Compound; Symmetry; System; Method; Remark; Result; observed
tetragonal K₂Ca₂SbBi; No. 99; -; PET-OMAD-S (machine-learned potential); without LO-TO splitting; highest optical phonon frequency at Γ 195 cm⁻¹; -
monoclinic Ga₂Ti₂O₇; No. 12; -; GGA-PBEsol; -; theoretical VBM–CBM gap 2.92 eV; -
rhombohedral PbSiC₃; No. 160; -; rMS-RPBEl; -; DOS near EF (about ±0.2 eV) 0.251 states/eV per atom; -
hexagonal KYS₂; No. 194; -; r²SCAN; -; θD from elastic constants 347.4 K; -
RbNa2AgO2; I4/mmm; -; GGA-PBEsol; -; "Hill-averaged shear modulus GH 11.16 GPa; aggregate Young's modulus Y (VRH) 30.63 GPa; C11 67.21 GPa; C12 25.24 GPa; C13 27.05 GPa"; -
triclinic ZnCu₂Al₂S₆; No. 1; -; PBEsol+DMFT; -; "largest screened d-shell local moment in the paramagnetic phase 0.053 μ_B; largest instantaneous d-shell magnetic moment 0.502 μ_B; mass enhancement factor 1.032"; -
triclinic HfTi₃CN₂; No. 1; uniaxial strain ε = -2.4% along [100]; r²SCAN; -; "DOS near EF (about ±0.4 eV) 0.325 states/eV per atom; energy difference ΔE with respect to the unstrained lattice 7.185 meV per atom; uniaxial stress (tension positive) -8.399 GPa"; -
Cd3Dy; Fm-3m; -; GGA-PBEsol; not the ground state; highest spin moment of any atom 4.560 μ_B; -
orthorhombic HfGeTe₄; No. 36; external pressure of 1.5 GPa; r2SCAN+rVV10; doubtful: two programs disagree under rev-vdW-DF2; b lattice parameter 15.69 angstrom; HfGeTe4 (Cmc21): a = 3.979, b = 15.953, c = 10.973 Å (290 K, diffraction, on the paper's own axes)
monoclinic Bi₂TaSbO₈; No. 13; -; r²SCAN; -; formation energy from the elements -1.80 eV atom⁻¹; -
HfZr4In; P4/mmm; -; GGA-PBEsol; -; "crystal density 8.296 g/cm³; mean nearest-neighbour distance 3.118 angstrom; lattice parameter a 3.119 angstrom; lattice parameter c 13.54 angstrom; ⟨d⟩ from the In site to its 12 NNs 3.147 angstrom"; -
Tl2NbO3F; I4mm; -1% uniaxial strain along [100]; SCAN+rVV10; -; hole effective mass mh* harmonically averaged over directions 1.673 mₑ; -